First-principles data

We ran r2SCAN+rVV10 on Ti3HgB2F2 (P3m1, no. 156) and found that its density is 6.79 g/cm³, its cohesive energy is 5.34 eV/atom and its states at Fermi level is 0.196 per eV per atom.
When Sr3Ga2Al2 (Immm) is calculated with r²SCAN, the density is 3.62 g/cm³, the energy above competing phases is 23 meV/atom, the cohesive energy is 3.01 eV/atom and the states at Fermi level is 0.57 per eV per atom.
We ran r²SCAN on half-Heusler LuPdSb (F-43m, no. 216) and found that its shear modulus is 50 GPa and its Young's modulus is 128 GPa.
We ran r²SCAN on NbMo2N2 (P63/mmc, no. 194) (no spin) and found that its volume is 11.4 Å³ per atom.
We ran PBE on CsTlSe (Pnma) and found that its volume is 41.0 Å³ per atom.
When S2O3Cl4 (P-1, no. 2) is calculated with r2SCAN+D4, the theoretical least direct gap is 2.40 eV.
When KTa(BO3)2 (R-3, no. 148) is calculated with r²SCAN, the energy of formation is -2.77 eV per atom.
When LiPd2AlO6 (C2/m, no. 12) is calculated with r2SCAN+rVV10, the net moment is 0.00 μB per atom.
We ran r2SCAN+U on MgFeSn2O6 (P1, no. 1) and found that its density is 5.97 g/cm³ and its energy above competing phases is 19 meV/atom.
We ran r²SCAN on gupeiite (Fe3Si) and found that its largest atomic moment is 2.65 μB, its magnetisation is 1.72 T, its size of the spin polarisation at Fermi level is 40 % and its lead of parallel spins over the best other order is 80 meV per magnetic atom. As measured, it has an ordered moment of 1.35 μB (DO3 ordered, for Fe, polarized neutron diffraction) and a saturation magnetisation of 1.24 T.
We ran r²SCAN on ordered CaHf0.5Ti0.5O3 (R3, no. 146) and found that its energy of formation is -3.50 eV per atom.
We ran r2SCAN+U on Mn2ScWO6 (P1, no. 1) and found that its density is 6.18 g/cm³ and its energy above competing phases is 35 meV/atom.
When Ho3ScS6 (R3, no. 146) is calculated with r2SCAN+rVV10 (remark: 4f moments left out), the net moment is 0.00 μB per atom.
We ran HSE06 on TlSrI3 (Pnma, no. 62) and found that its theoretical band gap is 4.19 eV.
We ran HSE06 on LaPCl (P21/c) and found that its theoretical band gap is 1.38 eV.
We ran PBE on Hg2OCl (C2/c, no. 15) and found that its energy of formation is -0.43 eV per atom.
We ran HSE06 on AgInOCl2 (Pmmn, no. 59) and found that its theoretical least direct gap is 2.52 eV.
When Ti2SnS5 (C2/m, no. 12) is calculated with HSE06, the theoretical least direct gap is 0.90 eV.
We ran r²SCAN on ZrMn2 (Fd-3m, no. 227) and found that its volume is 16.5 Å³ per atom.
We ran HSE06 on LuOF (Pnma, no. 62) and found that its theoretical least direct gap is 7.54 eV, its density is 9.79 g/cm³ and its energy above competing phases is 82 meV/atom.
We ran r2SCAN+rVV10 on GeI2 (R-3m, no. 166) and found that its energy of formation is -0.31 eV per atom. Measurements on GeI2 (P-3m1) find a formation enthalpy of -92 kJ/mol (298 K).
We ran r²SCAN on Fr2Ta4O11 (P-3m1, no. 164) and found that its energy of formation is -2.89 eV per atom.
We ran r²SCAN on Be2B2O5 (Aea2) and found that its theoretical least direct gap is 8.26 eV.
We ran r2SCAN+rVV10 on Pb2Bi2S5 (P-3m1) and found that its density is 7.01 g/cm³, its energy above competing phases is 23 meV/atom and its cohesive energy is 3.49 eV/atom. In the lab, Pb2Bi2S5 (cosalite, Pnma) shows a density of 7.12 g/cm³ (calculated from unit cell, X-ray).
We ran LAK on Sr2CaP2 (P3m1, no. 156) and found that its energy of formation is -1.24 eV per atom.
We ran r²SCAN on BaAlSi (P-6m2) and found that its net moment is 0.00 μB per atom.
When KNa2Sb (Fm-3m) is calculated with r²SCAN, the density is 2.99 g/cm³ and the cohesive energy is 1.98 eV/atom.
We ran r²SCAN on Ba2SrUO6 (P21/c, no. 14) and found that its net moment is 0.00 μB per atom.
When CrRe2O6 (P42/mnm, no. 136) is calculated with PBE, the energy of formation is -1.61 eV per atom.
When K3La3Sb4 (I-43d) is calculated with HSE06, the theoretical least direct gap is 1.27 eV.
We ran r2SCAN+rVV10 on LiMn4GaAs4 (I-42m) and found that its density is 4.85 g/cm³, its energy above competing phases is 94 meV/atom and its cohesive energy is 3.49 eV/atom.
We ran r2SCAN+U on Ni3PdO4 (Pm-3m, no. 221) and found that its energy of formation is -0.92 eV per atom.